Simulation summary

Within r2SCAN, the (131) face of SiTaTi [Fmmm] is found to have a surface energy of 2.6 J/m2.
Co$_{3}$(BO$_{3}$)(PO$_{4}$) (cobalt borate phosphate) [Cm] was studied in r2SCAN+U, where its volume equals 11 Å³/atom. In experiments on it, the volume is 11.00 Å³/atom (diffraction).
Within BEEF-vdW, CoNbO$_{4}$ [C2/m] is found to have a net moment of 0.0 μB/atom.
Within r2SCAN+U, MgO$_{6}$W$_{2}$ [Pmn2$_{1}$] is found to have an energy of formation of -2.3 eV/atom.
Within r2SCAN, AgGaMgSe$_{3}$ [Cm] is found to have an energy of formation of -0.8 eV/atom.
Within HSE06, Ca$_{2}$LaO$_{6}$Ru [Pc] is found to have a calculated band gap of 2.8 eV.
Within r2SCAN, MgCo [Fd-3m] is found to have a swelling on filling with N of 1.3 %, a mean binding energy of N in the voids of 1.42 eV, an energy above rivals once filled with N of 162 meV per atom and a size of the change of volume for each N atom added of 1.17 Å³.
Within r2SCAN, Au$_{2}$InSc [Fm$\bar{3}$m] is found to have a bulk modulus of 117 GPa.
Mg$_{2}$O$_{3}$V [P$\bar{3}$m1] was studied in r2SCAN+U+rVV10, where its shear modulus equals 128 GPa and its Young's modulus equals 309 GPa.
Within r2SCAN, Cu2ZrSn [Fm-3m] is found to have an energy of formation of -0.2 eV/atom.
AgAlHg$_{2}$S$_{4}$ [I$\bar{4}$2m] was studied in r2SCAN, where its net moment equals 0.0 μB/atom.
Within r2SCAN, AlFe$_{3}$Ni$_{4}$ [I4/mmm] is found to have a bulk modulus of 185 GPa.
The (101) face of AlTc [P4/mmm] was studied in r2SCAN, where its surface energy equals 1.6 J/m2.
Within HSE06, Ba$_{4}$OP$_{2}$ [Cmce] is found to have a calculated band gap of 1.6 eV.
Within r2SCAN+U, Ni$_{3}$O$_{4}$ [Cmmm] is found to have an energy of formation of -1.1 eV/atom.
Within r2SCAN+U, Cs$_{4}$F$_{10}$Ni$_{3}$ [Cmce] is found to have a density of 4.89 g/cm³ and an energy above competing phases of -3 meV/atom.